Calculated properties

With r2SCAN, we obtain for ScTaCr4 [F-43m, No. 216] a unit cell dimension a of 6.960 Å.

Calculations on a P substitutional on Te in La3Te2S [P-3m1, No. 164] (substituted fraction x = 1/8) with r2SCAN yield a unit cell dimension a of 4.412 Å, a cell length c of 10.92 Å, an avg. dopant–NN distance (6 neighbors) of 2.990 Å and a relative change in volume per atom of -1.528 %.

Calculations on Y3Cu2Al [P4/mmm, No. 123] with r2SCAN yield a unit cell dimension a of 3.487 Å, a cell length c of 10.72 Å, a D_calc of 5.362 g/cm^3, a mean NN distance of 3.013 Å and a minimum interatomic distance of 2.979 Å.

With r2SCAN, we obtain for a Ta substitutional on Cd in chalcopyrite CdSiP2 (substituted fraction x = 1/10) a unit cell dimension a of 5.668 Å, a cell length c of 10.54 Å, an avg. dopant–NN distance (4 neighbors) of 2.434 Å and a relative change in volume per atom of -0.338 %.

With r2SCAN, we obtain for a substitutional Pt atom in diamond-cubic Ge [Fd-3m, No. 227] (substituted fraction x = 1/32) a unit cell dimension a of 5.676 Å, an avg. dopant–NN distance (4 neighbors) of 2.405 Å and a relative change in volume per atom of 0.044 %.

With r2SCAN, we obtain for La5InTe4 [I4/m] a unit cell dimension a of 10.33 Å and a cell length c of 6.510 Å.

With r2SCAN, we obtain for a Ni substitutional on Pd in PdAu2Sn3 [R-3c, No. 167] (substituted fraction x = 1/4) a unit cell dimension a of 7.333 Å, a cell length c of 16.70 Å, an avg. dopant–NN distance (8 neighbors) of 2.709 Å and a relative change in volume per atom of -1.185 %.

Calculations on FeSb2F8 [C2/m] with HSE06 yield a unit cell dimension a of 9.600 Å, a lattice constant b of 7.084 Å, a cell length c of 5.387 Å, a D_calc of 4.319 g/cm^3, a mean NN distance of 2.014 Å and an average distance from Sb to its 8 nearest neighbors of 2.545 Å.

With r2SCAN, we obtain for a Pt substitutional on Fe (next to 4 Fe and 4 Ga) in Fe3Co3Ga2 [Pmmm, No. 47] (Pt doping level: 16.7%) a unit cell dimension a of 4.049 Å, a lattice constant b of 4.048 Å, a cell length c of 5.875 Å, an avg. dopant–NN distance (8 neighbors) of 2.574 Å and a relative change in volume per atom of 2.488 %.

Calculations on Na3B20 [Cmmm, No. 65] with r2SCAN yield a unit cell dimension a of 5.673 Å, a lattice constant b of 18.63 Å and a cell length c of 4.129 Å. When Na3B20 (Cmmm) is measured, a = 5.701, b = 18.695, c = 4.151 Å (diffraction, on the paper's own axes).

Calculations on Hf substituting for Ti in geikielite (MgTiO3) [R-3] (12.5% Hf) with HSE06 yield a unit cell dimension a of 5.077 Å, a cell length c of 13.91 Å, an avg. dopant–NN distance (6 neighbors) of 2.074 Å and a relative change in volume per atom of 1.657 %.

With r²SCAN+D3(BJ), we obtain for Sb substituting for Se (site 1 of 3) in TaW3S2Se6 [P-6m2] (1 in 18) a unit cell dimension a of 3.277 Å, a cell length c of 26.20 Å, an avg. dopant–NN distance (3 neighbors) of 2.908 Å and a relative change in volume per atom of 0.327 %.

With r2SCAN, we obtain for RuCoGaGe [F-43m] a unit cell dimension a of 5.877 Å, a D_calc of 9.892 g/cm^3, a mean NN distance of 2.545 Å and a minimum interatomic distance of 2.545 Å.

With r²SCAN+D3(BJ), we obtain for Hf2ZrTaS8 [P2/m, No. 10] a unit cell dimension a of 6.187 Å, a lattice constant b of 3.562 Å and a cell length c of 11.76 Å.

With r2SCAN, we obtain for a Zr substitutional on Zn in stannite-type Cu2ZnGeTe4 (substituted fraction x = 1/4) a unit cell dimension a of 6.093 Å, a cell length c of 12.02 Å, an avg. dopant–NN distance (4 neighbors) of 2.764 Å and a relative change in volume per atom of 2.426 %.

With HSE06, we obtain for a Ge substitutional on O (next to 4 Ca) in cubic pyrochlore Ca2Ta2O7 (substituted fraction x = 1/28) a unit cell dimension a of 10.56 Å, an avg. dopant–NN distance (4 neighbors) of 2.650 Å and a relative change in volume per atom of 3.846 %.